{"formula": "WC (tungsten carbide)", "sg": "P63mc", "xc": "PBE", "V/N [Å³ per atom]": 12.6, "experiment": "WC (P-6m2): volume 10.38 Å³/atom (300 K, diffraction)"}
{"formula": "antifluorite Li2Te", "sg": "Fm-3m", "case": "-1.5% uniaxial strain along [001]", "xc": "revPBE+D3", "V/N [Å³ per atom]": 21.9, "experiment": "unstrained Li2Te (Fm-3m): volume 22.93 Å³/atom (diffraction)"}
{"formula": "ZnO (zinc oxide)", "case": "-3% biaxial strain in the (11-20) plane", "xc": "PBE", "V/N [Å³ per atom]": 12.1, "experiment": "unstrained ZnO (P63mc): volume 11.90 Å³/atom (293 K, diffraction)"}
{"formula": "cubic perovskite potassium magnesium hydride", "xc": "SevenNet-l3i5 (machine-learned potential)", "V/N [Å³ per atom]": 13.0, "experiment": "volume 13.04 Å³/atom (diffraction)"}
{"formula": "PbSrTi2O6", "sg": "P4/mmm", "case": "at 5 GPa", "xc": "revPBE", "V/N [Å³ per atom]": 12.3}
{"formula": "Ca3In", "sg": "Fm-3m", "xc": "WC", "V/N [Å³ per atom]": 31.0}
{"formula": "HfMoS4", "sg": "P2/m", "xc": "PBE+D3(BJ)", "V/N [Å³ per atom]": 18.7}
{"formula": "rock salt lanthanum arsenide", "xc": "PBE", "V/N [Å³ per atom]": 29.6, "experiment": "volume 29.09 Å³/atom (diffraction)"}
{"formula": "Cs2ReCl6 (cesium hexachlororhenate)", "sg": "Fm-3m", "xc": "PBEsol", "V/N [Å³ per atom]": 29.6, "experiment": "volume 29.96 Å³/atom (diffraction)"}
{"formula": "spinel tin nitride", "sg": "Fd-3m", "xc": "PET-MAD-S 1.6 (machine-learned potential)", "V/N [Å³ per atom]": 13.2}
{"formula": "InNiO3", "sg": "P63/mmc", "xc": "MACE-MPA-0 (machine-learned potential)", "V/N [Å³ per atom]": 11.8}
{"formula": "ZrNbF6", "sg": "Fm-3m", "xc": "PBE", "V/N [Å³ per atom]": 18.3}
{"formula": "TaNb7N8", "sg": "Pmm2", "case": "+4.5% uniaxial strain along [010]", "xc": "r2SCAN", "V/N [Å³ per atom]": 11.0}
{"formula": "Ru2P (diruthenium phosphide)", "sg": "Pnma", "xc": "PBEsol", "V/N [Å³ per atom]": 12.9, "experiment": "volume 13.09 Å³/atom (diffraction)"}
{"formula": "Ga6TeS2Se3", "sg": "P321", "case": "-1.2% biaxial strain in the (0001) plane", "xc": "PBE+D3(BJ)", "V/N [Å³ per atom]": 24.2}
{"formula": "In3GaAl2Sb6", "sg": "Cm", "case": "+1.2% uniaxial strain along [100]", "xc": "PBEsol", "V/N [Å³ per atom]": 32.0}
{"formula": "Co4NiSi10", "sg": "C2/m", "case": "-2.4% uniaxial strain along [010]", "xc": "PBE", "V/N [Å³ per atom]": 12.8}
{"formula": "CuZr", "sg": "Cm", "case": "+0.8% uniaxial strain along [100]", "xc": "EAM (force field)", "remark": "doubtful: it relaxed to a cell whose proportions differ from the given one's by over 8%", "V/N [Å³ per atom]": 18.2}
{"formula": "Pb6CdZnSe8", "sg": "P2/m", "case": "-3% biaxial strain in the (001) plane", "xc": "GFN1-xTB (tight binding)", "V/N [Å³ per atom]": 24.8}
{"formula": "zinc-blende NbN", "sg": "F-43m", "xc": "PBE", "V/N [Å³ per atom]": 13.4, "experiment": "NbN (Fm-3m): volume 10.47 Å³/atom (diffraction)"}
{"formula": "GeSi3O8", "sg": "P3", "case": "-1% biaxial strain in the (0001) plane", "xc": "PBE", "V/N [Å³ per atom]": 16.4}
{"formula": "CuSbTe2O8", "sg": "Pm", "xc": "PBEsol", "V/N [Å³ per atom]": 16.2}
{"formula": "TaAl", "sg": "R-3m", "xc": "LDA", "V/N [Å³ per atom]": 16.5}
{"formula": "Hf4In2BO", "sg": "P-3m1", "xc": "PBEsol", "V/N [Å³ per atom]": 17.5}